Q: What does DFT-PBE give for In1 Te3 Zr2 [P$\bar{3}$m1]?
A: The atomic volume is 29.0 Å³ per atom.

Task: estimate the MACE-MPA-0 (machine-learned potential) result for Bi2 Mo1 O6 [Cmce] (at 8 GPa).
Answer: atomic volume 13.1 Å³ per atom
As measured, Bi2 Mo1 O6 (Pca21) at ambient pressure has a volume of 13.64 Å³/atom (diffraction).

Task: estimate the CHGNet 0.3.0 (machine-learned potential) result for Ti4CrMoN6 [C2/m].
Answer: atomic volume 9.6 Å³ per atom

Task: estimate the DFT-r2SCAN result for cubic rubidium hexafluoromanganate(IV).
Answer: atomic volume 16.8 Å³ per atom
Experiment gives Rb2MnF6 (Fm-3m) a volume of 16.64 Å³/atom (diffraction).

Q: What does PBE+D3(BJ) give for Se1 Sn1 Te1 [P3m1] (+2% biaxial strain in the (0001) plane)?
A: The atomic volume is 27.3 Å³ per atom.

Q: What does PET-OMat-S (machine-learned potential) give for dinickel germanide [P6$_3$/mmc]?
A: The atomic volume is 11.8 Å³ per atom.

Q: What does MS2 give for rock salt strontium selenide [Fm$\bar{3}$m]?
A: The atomic volume is 30.8 Å³ per atom.
Experimentally, SrSe (Fm-3m) has a volume of 30.23 Å³/atom (diffraction).

Q: What does DFT (LDA) give for γ-Si3N4 [Fd-3m]?
A: The atomic volume is 8.2 Å³ per atom.
As measured, Si3N4 (P63/m) has a volume of 10.39 Å³/atom (200 K, diffraction).

Q: What does SevenNet-0 (machine-learned potential) give for Al2 Hf1 O6 Sr1 [R32] (at 3 GPa)?
A: The atomic volume is 10.2 Å³ per atom.

Q: What does MACE-MPA-0+D3(BJ) (machine-learned potential) give for ordered Sc$_{0.4}$In$_{0.2}$Al$_{0.4}$N [I4/mmm] (+1% uniaxial strain along [001])?
A: The atomic volume is 10.6 Å³ per atom.

Q: What does DFT-PBE give for cubic perovskite YAlO3 [Pm-3m]?
A: The atomic volume is 10.3 Å³ per atom.
Measurements on YAlO3 (P63/mmc) find a volume of 12.34 Å³/atom (diffraction).

Q: What does DFT-r2SCAN give for Mg2Zn5O7 [R3m] (-0.5% biaxial strain in the (10-10) plane)?
A: The atomic volume is 11.8 Å³ per atom.